At the HSE06+D3(BJ) level, Sn$_{2}$TaZrS$_{8}$ in P2/m (+1.2% biaxial strain in the (100) plane) shows a near-Fermi-level density of states (DOS, window half-width ≈ 0.4 eV) of 0.123 states/eV per atom.
According to PBEsol+DMFT, TaNiF$_{6}$ in Fm$\bar{3}$m (remark: doubtful: the run may have ended in a false, metastable or unconverged electronic or spin state) has a largest screened d-shell local moment in the paramagnetic phase of 1.956 μ_B and a largest instantaneous d-electron local moment of 1.971 μ_B.
At the HSE06 level, ZnEuSbF in P4/nmm (+2.25% shear strain between [001] and [100]) shows a magnetic moment per atom of 1.75 μ_B/atom.
At the HISS level, W3Co2Al3 in P-62m shows a calculated band gap E$_{g}$ of 0.00 eV.
At the HSE06 level, HfVS2Se2 in P-3m1 shows a maximum site-projected spin moment of 1.383 μ_B.
At the PBEsol level, Y$_{6}$C$_{2}$N in C2/m shows a volume of 21.5 Å^3/atom.
At the PET-OMat-S (machine-learned potential) level, Al$_{4}$PtSi in P4/mmm shows an enthalpy of formation of -0.48 eV/atom.
According to r²SCAN+D3(BJ), C$_{6}$H$_{6}$ClN in P2$_{1}$/m has a mean radius of the first coordination shell around the chlorine site of 1.753 Å.
At the rMS-RPBEl level, PtTiGe in P4/nmm (+2.25% biaxial strain in the (001) plane) shows a near-Fermi-level density of states (DOS, window half-width ≈ 0.2 eV) of 0.357 states/eV per atom, an E$_{strained}$ − E$_{unstrained}$ of 8.324 meV atom⁻¹ and an average in-plane stress (σ$_{xx}$ + σ$_{yy}$)/2 (tensile > 0) of 4.575 GPa.
According to MACE-MPA-0 (machine-learned potential), NiMg$_{2}$O$_{4}$ in Cmmm has a minimum optical phonon frequency ω$_{min}$ at the Γ point (imaginary modes negative) of 179.7 cm^-1.
According to r²SCAN+rVV10, Sn$_{2}$WS$_{4}$Se$_{2}$ in P$\bar{1}$ (C2/m order) has a near-Fermi-level density of states (DOS, window half-width ≈ 0.4 eV) of 0.397 states/eV per atom.
According to r²SCAN+D3(BJ), BI$_{3}$ in P6$_{3}$/m (remark: doubtful: two programs disagree under rev-vdW-DF2) has an effective mass of electrons of 1.64 m0.
At the revPBE0 level, CuScLu$_{2}$O$_{6}$ in P$\bar{1}$ shows a strong-absorption onset (α = 10 μm⁻¹) of 3.392 eV, a reflectance (589 nm) of 15.49 %, a refractive index n (λ = 589 nm) of 2.298, an imaginary part of the refractive index at 589 nm of 0.000, a refractive index n (λ = 193 nm) of 2.191 and an imaginary part of the refractive index at 193 nm of 0.393.
According to LDA, Ir (+1.5% biaxial strain in the (110) plane) has a volume of 14.1 Å^3/atom. Experimentally, unstrained Ir (Fm-3m) has a volume of 14.15 Å³/atom (diffraction).
According to r²SCAN, W$_{5}$NbAl$_{2}$ in Cmmm has a B$_{0}$ of 237 GPa.
At the r²SCAN+D3(BJ) level, CI$_{4}$ in Cmc2$_{1}$ shows a m$_{h}$* (harmonic average over directions) of 1.066 m0.
At the SevenNet-0 (machine-learned potential) level, Cu$_{3}$PbO$_{4}$ in Pc (remark: doubtful: it relaxed to a cell whose proportions differ from the given one's by over 8%; without LO-TO splitting) shows an ω$_{max}$(Γ) of 410 cm^-1.
At the v2-sregTM level, RuSn2 in Fm-3m shows a near-Fermi-level density of states (DOS, window half-width ≈ 0.2 eV) of 0.838 states/eV per atom and an average Fermi velocity of 5.276 10⁵ m/s.
According to HISS, PdFeSe$_{4}$ in P2$_{1}$/c has a near-Fermi-level density of states (DOS, window half-width ≈ 0.4 eV) of 0.349 states/eV per atom.
According to HSE06+D3, Kr in Fm$\bar{3}$m (+1% biaxial strain in the (111) plane) has an a of 6.050 Å, a D$_{calc}$ of 2.513 g cm⁻³, an average nearest-neighbor distance ⟨d$_{NN}$⟩ of 4.261 Å, a shortest Kr–neighbor distance in the first coordination shell of 4.261 Å and a distance from Kr to its farthest first-shell neighbor of 4.295 Å. Measurements on unstrained Kr (fcc, Fm-3m) find a = 5.69 Å. Measurements on unstrained Kr (solid, Fm-3m) find a density of 2.801 g/cm³ (115.76 K, solid at melting point).
At the vdW-DF-C09 level, NbSe$_{2}$ in I4$_{1}$/a (remark: doubtful: the gap is so narrow that the bands may be crossed or inverted) shows a calculated band gap E$_{g}$ of 0.02 eV. Measurements on NbSe2 (2H, P63/mmc) find a band gap of 0 eV (a metal, no gap).
At the vdW-DF3-opt1 level, Ag3P11 in Cm (at 3 GPa) shows an effective mass of electrons of 0.48 m0.
At the SevenNet-0 (machine-learned potential) level, Pd$_{4}$Co$_{2}$FeMn in Pmm2 shows a B$_{0}$ of 118 GPa.
At the PBEsol level, TlHgCsCl$_{6}$ in P312 shows a volume of 34.3 Å^3/atom.